First-principles data

Calculations on a sheet of orthorhombic GeS in Pnma (4 layers) with LDA yield an E_vac − E_CBM of 3.89 eV. Experiment gives GeS (Pnma) an electron affinity of 4.11 eV (photoemission ionisation energy minus band gap).

Calculations on a sheet of BN with rSCAN yield an E_vac − E_CBM of 0.88 eV.

Calculations on the (010) hafnium titanate surface in P2₁/m (d_slab = 3.6 Å) with HSEsol yield an E_vac − E_CBM of 3.60 eV.

Calculations on the (111) surface of alpha-Sn in Fd-3m (11.3 Å film, hydrogen-capped) with PBEsol yield an E_vac − E_CBM of 4.50 eV.

With r2SCAN, we obtain for the (11-20) In₂GaAs₃ surface in P3m1 (d_slab = 4.2 Å) an E_vac − E_CBM of 3.52 eV.

With PBEsol, we obtain for the (010) InGa₃N₄ surface in Cm (d_slab = 8.2 Å) an E_vac − E_CBM of 4.50 eV.

With HSE06@PBE, we obtain for the (110) double perovskite Cs₂AgInF₆ surface in Fm-3m (d_slab = 9.6 Å) an E_vac − E_CBM of 3.44 eV.

With PBEsol, we obtain for the (0001) surface of alpha-quartz GeO2 in P3221 (9.5 Å film) an E_vac − E_CBM of 4.72 eV.

With PBE+D3, we obtain for a sheet of α-stannous oxide (4L) an E_vac − E_CBM of 3.79 eV. Experiment gives SnO (P4/nmm) an electron affinity of 3.8 eV (printed film about 4 nm thick, UPS).

Calculations on the (100) ScGaN₂ surface in Pmn2₁ (d_slab = 6.7 Å) with PBEsol yield an E_vac − E_CBM of 2.20 eV.

With r2SCAN, we obtain for the (001) cubic titanium(IV) sulfide surface in Fd-3m (d_slab = 12.0 Å) an E_vac − E_CBM of 5.94 eV.

With PBEsol, we obtain for the (110) Ge₃Si surface in C2/m (11.4-Å-thick slab passivated with hydrogen) an E_vac − E_CBM of 3.52 eV.

With r2SCAN, we obtain for the (11-20) In₃P₂As surface in P3m1 (d_slab = 8.3 Å) an E_vac − E_CBM of 3.89 eV.

With revPBE, we obtain for the (001) surface of stishovite (SiO2) in P42/mnm (6.7 Å film) an E_vac − E_CBM of 4.25 eV. In experiments on SiO2 (amorphous), the electron affinity is 0.9 eV (300 K, approximate).

With r2SCAN, we obtain for a sheet of W₂SSe₃ in P2/m (2L) an E_vac − E_CBM of 3.61 eV.

Calculations on the (010) GaAl₃As₃Sb surface in Cm (d_slab = 8.1 Å) with PBE+D3(BJ) yield an E_vac − E_CBM of 4.03 eV.

With PW91, we obtain for the (010) tantala surface in Pmmn (d_slab = 13.1 Å) an E_vac − E_CBM of 4.44 eV. In experiments on Ta2O5 (phase not stated), the electron affinity is 3.3 eV.

Calculations on the (001) B1 magnesia surface (d_slab = 6.2 Å) with PBEsol yield an E_vac − E_CBM of 1.44 eV. Experiment gives MgO (Fm-3m) an electron affinity of 1 eV.

With HSE06@PBE, we obtain for a sheet of Sb₂SeTe₂ in R3m (1-layer slab) (remark: doubtful) an E_vac − E_CBM of 3.81 eV.

Calculations on the (001) surface of rock-salt ZnO in Fm-3m (14.9 Å film) with vdW-DF-cx yield an E_vac − E_CBM of 3.90 eV. Experiment gives ZnO (P63mc) an electron affinity of 4.4 eV (approximate value).

With HSE06, we obtain for the (11-20) CdHgSSe surface in R3m (d_slab = 8.5 Å) an E_vac − E_CBM of 4.26 eV.

With r2SCAN+D4, we obtain for the (110) chalcopyrite silver thiogallate surface (d_slab = 18.0 Å) an E_vac − E_CBM of 4.23 eV.

Calculations on the (010) surface of LiC in Immm (12.0 Å film) with PBE yield an E_vac − E_CBM of 3.50 eV.

With PBE+D3(BJ), we obtain for the (11-20) norsethite BaMgC₂O₆ surface in R-3m (d_slab = 5.1 Å) an E_vac − E_CBM of 2.41 eV.